Task: estimate the DFT-PBEsol result for Pb4MnFeSe4Te2 in P3m1, #156 (1 + 1 superlattice).
Answer: V/N 26.0 Å³/atom

Q: What does DFT (LDA) give for a 2D form of BiSbTe3?
A: The ionization potential is 5.35 eV.

Task: estimate the DFT (LDA) result for LiScS2 in P-6m2, #187 (remark: doubtful).
Answer: me* 1.00 m₀

Q: What does DFT-PBE give for Pd2SnGe in Pmn21 (remark: doubtful: it includes the strain energy of another functional's geometry)?
A: The formation energy per atom is -0.48 eV per atom.

Task: estimate the BLYP result for CrFeCN in P3m1, #156 (4 + 4 superlattice).
Answer: D(E) averaged from about 0.4 eV below to about 0.4 eV above EF 0.759 states/eV per atom, DOS spin polarization near EF 3.59 % and largest atomic spin magnetic moment 2.158 μ_B

Q: What does HSE06@PBE give for ordered Mo0.5W0.5S1.5Se0.5 in P3m1, #156 (1 + 1 superlattice)?
A: The computed Eg is 1.21 eV.

Q: What does DFT-PBEsol give for AgAu in P4/mmm, #123 (1 + 1 superlattice)?
A: The mass density is 15.11 g/cm³, the unit-cell parameter a is 2.843 Å, the c lattice constant is 4.145 Å, the mean separation ⟨d⟩ between gold and its 12 closest neighbors is 2.873 Å and the mean separation ⟨d⟩ between silver and its 12 closest neighbors is 2.873 Å.

Experiment gives OsP2 (Pnnm) a volume of 14.64 Å³/atom (diffraction).
Task: estimate the PET-OMat-S (machine-learned potential) result for marcasite-type OsP2.
Answer: V/N 15.0 Å³/atom